Calculated properties

Calculations on L10 AuCu with MACE-MPA-0 (machine-learned potential) yield a V/N of 15.1 Å3/atom. In the lab, it shows a volume of 14.39 Å³/atom (diffraction).
Calculations on the (11-20) surface of CoNi2Si6 (space group P-3m1) (7.5 Å film) with PBEsol yield a calculated bandgap of 0.00 eV.